Simulation summary

Calculations on Cr2GeTeO8 (Cmmm, no. 65) with r2SCAN+U yield a mass density of 5.88 g/cm3 and an E_compound − E_competing phases of 39 meV atom⁻¹.
With r2SCAN+rVV10, we obtain for the zirconium germanide Zr5Ge3 (P6_3/mcm, no. 193) a ΔE_f of -0.90 eV/atom.
Calculations on BaY2MgO5 (Immm) with HSE06 with spin-orbit coupling where it matters, at 300 K yield a conduction-band DOS effective mass from HSE06 of 0.74 mₑ.
Calculations on Na3BS3 (C2/c) with DFT-HSE06 yield a theoretical minimum vertical gap between the valence and conduction bands of 3.72 eV.
With r2SCAN, from the optical spectrum, we obtain for the Mg-Zr-Ga compound MgZrGa2 (P4/mmm, no. 123) an intraband plasma frequency of 5.50 eV.
Calculations on Hf2CSb (P6_3/mmc, no. 194) with Eliashberg theory (on r2SCAN's linear response, with PBEsol's spin-orbit correction) yield a product λ⟨ω²⟩ of EPC constant and mean square phonon frequency in r2SCAN, with any SOC correction of 364 meV² and a logarithmic average phonon frequency ω_log of 15.0 meV.
With DFT-r2SCAN, we obtain for the calcium zirconium oxide Ca2Zr3O8 (C2/m, no. 12) a mass density of 4.30 g/cm3, an E_compound − E_competing phases of 59 meV atom⁻¹ and an atomisation energy per atom of 6.94 eV/atom.
Calculations on the La-Sn compound LaSn2 (Cmmm, no. 65) with DFT-r2SCAN yield a mass density of 7.01 g/cm3, an E_compound − E_competing phases of 15 meV atom⁻¹, an atomisation energy per atom of 4.20 eV/atom and a N(E_F) of 0.44 per eV per atom.
Calculations on CaNb2O(P4O13)(P2O7) (C2/m, no. 12) with DFT-r2SCAN yield a ΔE_f of -2.54 eV/atom.
Experimentally, AgInS2 (phase not stated) has a band gap of 1.95 eV. Calculations on AgInS2 (P-4m2) with r2SCAN+rVV10 yield a theoretical band gap E_g of 0.62 eV.
Calculations on hexagonal gadolinium indate with DFT-r2SCAN yield a theoretical band gap E_g of 2.43 eV.
With DFT-PBEsol, we obtain for GaSiO3 (P-31m, no. 162) a mean atomic volume of 11.5 Å³/atom.
In experiments on VO(AsO4) (P21/c), the volume is 11.92 Å³/atom (298 K, diffraction). Calculations on vanadyl arsenate (Cc, no. 9) with DFT-r2SCAN yield a mean atomic volume of 12.5 Å³/atom.
Calculations on the Li-Pt compound LiPt7 (Fm-3m, no. 225) with Eliashberg theory (on r2SCAN's linear response, with PBEsol's spin-orbit correction) yield an electronic heat capacity coefficient calculated with r2SCAN, after any correction for spin-orbit interaction of 31.84 mJ/(mol K²), an anisotropic Eliashberg T_c (r2SCAN, with any spin-orbit correction) of 1.0 K, an electron-phonon mass enhancement parameter λ at the r2SCAN level, after any spin-orbit coupling correction of 0.48, a r2SCAN superconducting transition temperature from isotropic Eliashberg theory including any spin-orbit correction of 0.8 K, a defect-free London length λ_L calculated with r2SCAN, including the spin-orbit correction if any of 41 nm and a clean-limit coherence length (r2SCAN, with any SOC correction) of 501 nm.
When Cu2ZnGeS4 (I-42m) is measured, the band gap is 2.25 eV (stannite, 300 K, direct). With DFT-HSE06, we obtain for stannite Cu2ZnGeS4 (I-42m) a theoretical minimum vertical gap between the valence and conduction bands of 1.64 eV and a theoretical energy gap including spin-orbit interaction of 1.63 eV.
Calculations on KCu2VS4 (Ama2) with DFT-r2SCAN yield a r2SCAN electronic dielectric constant of 5.85.
With r2SCAN with independent particles and r2SCANh's gap, we obtain for potassium plumbate (Cmc2_1, no. 36) (gap: own, wavelength: 589, thickness: 500) a spread of the absorption onset energy E_onset between polarisations of 0.27 eV, an abs. coeff. (589 nm) of 0.00 per μm, a theoretical maximum solar cell efficiency for a film 500 nm thick of 7.8 % and a high-frequency dielectric constant ε_∞ in the independent-particle approximation of 3.54.
Calculations on the yttrium bismuth sulfide Y3BiS6 (P2_1/m, no. 11) with r2SCAN+rVV10 yield a highest principal lattice thermal conductivity (LTC) at 300 K from an r2SCAN phonon BTE calculation of 1.90 W/mK.
Calculations on the (110) facet of ferroelectric sodium nitrite with DFT-r2SCAN yield an ionization potential (IP) of 5.91 eV.
With DFT-HSE06, we obtain for AuSeO3 (P-1) a theoretical band gap E_g of 2.29 eV.
With r2SCAN+rVV10, we obtain for the (13-3) facet of Mg3Se2S (Cc, no. 9) a surface energy γ of 0.67 J m⁻².
With r2SCAN+U, we obtain for La2CoGaO6 (R-3) a modulus of elasticity in shear of 74 GPa and a modulus of elasticity of 197 GPa.
With DFT-r2SCAN, we obtain for magnesium indium telluride (I-4, no. 82) an incompressibility of 25 GPa.
Calculations on Nb5N4 (I4/m) with DFT-r2SCAN yield a mean atomic volume of 11.6 Å³/atom.
With r2SCAN, of the electrons alone, at long wavelengths, we obtain for Cd3Se2S (Cmc21) an optical anisotropy Δn of 0.021 and a refractive index of 2.461.
Calculations on ordered Cd0.2Zn0.8Se (I-4m2, no. 119) with DD-RSH-CAM with spin-orbit coupling yield a theoretical E_g^dir − E_g (DD-RSH-CAM) of 0.00 eV.
With r2SCAN, from the Fermi surface, we obtain for the calcium nickel boride CaNi4B (P6/mmm, no. 191) a directionally averaged Drude plasma energy of 3.16 eV.
With RPBE against the same mixture relaxed again, we obtain for Al2Ge2O7 (C2/c, no. 15) (compare: mixture) an E_RPBE(compound) − E_RPBE(competing-phase mixture) of -27 meV atom⁻¹.
Calculations on the Zr-Ti compound ZrTi2 (P6/mmm, no. 191) with DFT-r2SCAN yield a maximum magnetic moment on an individual atom of 0.78 μB, a μ_0M_s of 0.00 T, an abs(P(E_F)) of 0.00 % and a magnetic energy difference ΔE = E_other − E_FM (lowest-energy other order) of -17 meV per magnetic atom.
With r2SCAN, from the optical spectrum, we obtain for ordered UGa1.5Al0.5 (P-6m2, no. 187) an intraband plasma frequency of 2.37 eV.
Calculations on CdNiP2O7 (C2) with r2SCAN+U yield a maximum longitudinal piezoelectric stress coefficient of 0.50 C/m2, a largest d_33 over all crystal orientations of 7.3 pC/N, a largest shear piezoelectric strain constant of 20.0 pC/N, a hydrostatic piezoelectric coefficient d_h of 1.6 pC/N, a minimum principal converse piezoelectric coefficient d with the field along the polar axis of -1.09 pC/N and a maximum e31,f of 1.34 C/m2.
With r2SCAN+U with the gap of HSE06, with independent particles, we obtain for double perovskite Ba2NiMoO6 (Fm-3m, no. 225) an imaginary refractive index k of the film at 193 nm of 0.35 and an optical constant n of the film at a wavelength of 193 nm of 1.36.